PET-OMAD-S (machine-learned potential) predicts that pyrite-type MgTe2 (Pa-3) has a bulk modulus of 41 GPa.
r²SCAN predicts that VNb (Pm-3m) has a bulk modulus of 180 GPa. Experimentally, VNb (alloy, Im-3m) has a bulk modulus of 153.8 GPa (from elastic constants measured by in-situ neutron diffraction).
PET-MAD-S 1.6 (machine-learned potential) gives Mg1 O3 Si1 (R-3c, no. 167) a bulk modulus of 112 GPa. Experimentally, Mg1 O3 Si1 (perovskite (orthorhombic), Pnma) has a bulk modulus of 246.4 GPa (298 K, adiabatic).
PET-MAD-S 1.6 (machine-learned potential) gives B1 In1 P1 Sb1 (P3m1, no. 156) a bulk modulus of 76 GPa.
LDA gives Al1 Ga1 N3 Sc1 (P3m1, no. 156) a bulk modulus of 256 GPa.
PET-OMAD-S (machine-learned potential) gives C3 Ge5 (P-43m, no. 215) a bulk modulus of 132 GPa.
PBEsol gives Bi1 Cs1 Se2 (R-3m, no. 166) a bulk modulus of 35 GPa.
PBEsol predicts that In2 N3 Sc1 (P-3m1, no. 164) has a bulk modulus of 190 GPa.
PBEsol predicts that tetragonal PtS (under uniaxial strain of +0.5% in the [001] direction) has a bulk modulus of 149 GPa.
PBEsol gives C2 V1 Zr1 (P4/mmm, no. 123) a bulk modulus of 258 GPa.
PBEsol predicts that Br3 I1 Li4 (Pm-3m, no. 221) has a bulk modulus of 27 GPa.
PET-OMAD-S (machine-learned potential) predicts that GaAl3As4 (P-43m) has a bulk modulus of 66 GPa.
PBEsol predicts that TiAgCuAl (P4mm) has a bulk modulus of 130 GPa.
PBE gives Ca1 Pb1 S2 (P4/mmm, no. 123) a bulk modulus of 55 GPa.
PBEsol gives C1 Mo1 O1 Ta1 (P3m1, no. 156) a bulk modulus of 272 GPa.
PET-OMAD-S (machine-learned potential) predicts that Cd2 S1 Se1 (Cm, no. 8) has a bulk modulus of 55 GPa.
PET-OMat-S (machine-learned potential) gives RuCoSi (F-43m) a bulk modulus of 166 GPa.
PBEsol predicts that zinc-blende CdTe has a bulk modulus of 42 GPa. Experiment gives it a bulk modulus of 42.4 GPa (zincblende).
PET-OMAD-S (machine-learned potential) gives Hf1 N2 Zr1 (R-3m, no. 166) a bulk modulus of 253 GPa.
PBEsol predicts that B3 In1 P4 (P-43m, no. 215) has a bulk modulus of 125 GPa.
r²SCAN gives LaCd2Ge2 (P-3m1) a bulk modulus of 63 GPa.
PET-OMat-S (machine-learned potential) gives C1 Ru1 Ti1 W1 (P63mc, no. 186) a bulk modulus of 243 GPa.
PBEsol gives Ca1 Pb3 Te4 (Pm-3m, no. 221) a bulk modulus of 44 GPa.
PBEsol gives HfTi2N3 (P-3m1) a bulk modulus of 285 GPa.